Computed values

LDA predicts that monoclinic HfZrTiPtS8 (P2/m) (remark: doubtful: the gap is so narrow that the bands may be inverted) has a CBM effective mass of 0.55 m_0.
PBEsol gives Fe3C (P6322) (-1.5% biaxial strain in the (0001) plane) a N(E) within ~0.2 eV of E_F of 0.843 states/eV per atom, a spin polarization near E_F of -30.81 %, a largest local spin magnetic moment μ_spin of 1.789 Bohr magnetons, a magnetocrystalline anisotropy K per atom (K > 0 for an easy axis) of 0.045 meV per atom, a MAE density (easy axis if positive) of 0.759 MJ/m³ and an atomic orbital magnetic moment (most magnetic element) of 0.042 Bohr magnetons. When unstrained Fe3C (Pnma) is measured, the magnetic anisotropy constant is 0.45 MJ/m³ (298 K).
LDA predicts that ZnRhSi2 (P4/nmm) has a N(E) within ~0.2 eV of E_F of 0.301 states/eV per atom.
HSE06 predicts that hexagonal YCuGe (P-6m2) has a calculated band gap of 0.00 eV.
PBEsol gives orthorhombic BaPd3Ge (Imma) an E_form of -0.61 eV per atom.
PET-OMat-S (machine-learned potential) predicts that orthorhombic Ta3CuAu2Zn6 (Cmmm) has an average volume per atom of 15.7 Å³/atom.
MS2 predicts that orthorhombic Cs2MgGe (Cmcm) has a calculated band gap of 0.35 eV.
PET-OMat-S (machine-learned potential) predicts that orthorhombic manganous sulfate (Cmcm) ((001)-plane biaxial strain: -2.4%) (remark: without LO-TO splitting) has a highest phonon wavenumber at q = 0 (without LO–TO splitting) of 1176 cm-1.
TASK gives orthorhombic SrV2O5 (Pmmn) a total magnetic moment per atom of 0.00 μB/atom.
PET-OMat-S (machine-learned potential) predicts that monoclinic AuInGeSe2S2 (C2) (uniaxially strained by +0.8% along [100]) has a total energy per atom referenced to zero strain of 0.384 meV per atom and an axial stress under uniaxial loading (tensile positive) of 0.564 GPa.
HSE06 predicts that GdNbO4 (C2/c) (+1% uniaxial strain along [010]) (remark: doubtful: the k-points may have missed a band edge, or a crossing of bands) has a calculated band gap of 5.16 eV. Experimentally, unstrained GdNbO4 (monoclinic fergusonite, C2/c) has a band gap of 4.93 eV (powder, UV-vis diffuse reflectance).
PBEsol+SOC gives hexagonal EuAuBi (P63/mmc) a total magnetic moment per atom of 2.31 μB/atom.
LDA (VWN) gives tetragonal CdHfN2 (I41/amd) a calculated band gap of 0.59 eV.
HSE12 predicts that rhombohedral MnF6 (R-3) has a total magnetic moment per atom of 0.14 μB/atom.
rVV10 predicts that monoclinic C4HN5 (P21/c) has a direction-averaged hole mass m_h (harmonic mean) of 5.221 m_0.
SevenNet-l3i5 (machine-learned potential) gives Ti4Co2AgIn4 (P2/m) (+2.4% biaxial strain in the (001) plane) an average volume per atom of 18.5 Å³/atom.
G0W0+BSE predicts that rock-salt KBr (Fm-3m) (+3% uniaxial strain along [111], other dimensions held) has an E_b^exc of the direct-exciton ground state of 0.840 eV, an E_opt (first bright exciton) of 6.432 eV and a refractive index at λ = 589 nm from the Bethe–Salpeter equation of 1.657. Experiment gives unstrained KBr (Fm-3m) an exciton binding energy of 0.7 eV (tightly bound (Frenkel) exciton) and a refractive index of 1.5 (rounded value).
WC predicts that tetragonal Ag2CuNTe4 (I-4) has a calculated band gap of 0.00 eV.
HSE06 gives monoclinic diindium trisulfide (Cc) (uniaxially strained by -1.5% along [010]) a unit cell dimension a of 12.31 Å, a unit cell dimension b of 6.903 Å, a lattice constant c of 7.452 Å, a D_calc of 4.049 g/cc, an average nearest-neighbour interatomic distance of 2.453 Å and a shortest S nearest-neighbour distance of 2.440 Å. Experiment gives unstrained In2S3 (β, I41/amd) a density of 4.63 g/cm³ (300 K).
mBEEF gives In2Pd6B (Fm-3m) an average volume per atom of 14.9 Å³/atom.
PET-OMAD-S (machine-learned potential) predicts that Sr2PtAuGa12 (I4/mmm) has an average volume per atom of 19.5 Å³/atom.
PBEsol predicts that monoclinic HfNbCoGe2 (C2/m) ((001)-plane biaxial strain: -1%) has an average volume per atom of 15.2 Å³/atom.
r2SCAN gives tetragonal MoWIr4Cd2 (P4/mmm) a D_calc of 16.73 g/cc, an average nearest-neighbour interatomic distance of 2.729 Å, a unit cell dimension a of 4.038 Å, a lattice constant c of 7.751 Å and a ⟨d_NN⟩ (Cd site, 12-fold coordination) of 2.896 Å.
PET-MAD-S 1.6 (machine-learned potential) predicts that rhombohedral rhenium triboride (R-3m) has an average volume per atom of 8.9 Å³/atom.